Calculated properties

- cubic nickel disulfide, at the r²SCAN equilibrium geometry: G0W0 from r2SCAN+U with spin-orbit coupling calculated bandgap energy 2.40 eV [measured: band gap 0.3 eV (pyrite)]
- Na2CdGe2Se6 in Cc: DFT (r2SCAN) calculated bandgap energy 1.90 eV
- BiCu3O8Se2Cl francisite: HSE06, corrected for spin-orbit coupling calculated bandgap energy 3.15 eV
- Bi12SiO20 in I23, on the r2SCAN structure: r2SCAN0 calculated bandgap energy 4.60 eV [measured: band gap 3.25 eV (300 K, photocurrent excitation)]
- rutile SnO2 in P42/mnm, on the r2SCAN structure: evGW0 calculated bandgap energy 3.53 eV [measured: band gap 3.8 eV (rutile, powder, UV-vis-NIR diffuse reflectance)]
- tetragonal bismuth oxybromide in P4/nmm, using the r2SCAN-rVV10 relaxed structure: mTASK calculated bandgap energy 3.54 eV [measured: optical gap 2.84 eV (Tauc plot)]
- orthorhombic NaGe3P3 in Pmc2_1, at the r²SCAN equilibrium geometry: QSGW with the vertex calculated bandgap energy 2.10 eV [measured: band gap 2.06 eV (powder, diffuse reflectance)]
- perovskite rubidium cobalt fluoride: PBE+U calculated bandgap energy 3.59 eV
- SrGa2S4 in Fddd: HSE06+D3 calculated bandgap energy 3.97 eV [measured: band gap 4.4 eV (orthorhombic)]
- lawsonite (CaAl2Si2O7(OH)2·H2O) in Cmcm: BEEF-vdW calculated bandgap energy 5.35 eV
- rhombohedral bismuth telluride in R-3m: hybrid DFT (HSE06) calculated bandgap energy 1.14 eV [measured: band gap 0.13 eV (trigonal)]
- tetragonal spinel lithium zinc niobate: hybrid DFT (HSE06) calculated bandgap energy 4.64 eV
- cubic scandium oxide in Ia-3: revPBE+D3 calculated bandgap energy 3.94 eV [measured: band gap 6.3 eV (bixbyite)]
- alpha-ThSi2-type lanthanum disilicide in I4_1/amd, at the r²SCAN equilibrium geometry: mTASK calculated bandgap energy 0.00 eV [measured: band gap 0 eV (a metal, no gap)]
- zinc-blende GaAs in F-43m, on the r2SCAN structure: PBEsol with ACBN0's U's calculated bandgap energy 1.11 eV [measured: band gap 1.42 eV (zincblende, 298 K)]
- monoclinic SrHI3O9 in P2_1/c, at the r²SCAN equilibrium geometry: PBE0 calculated bandgap energy 5.32 eV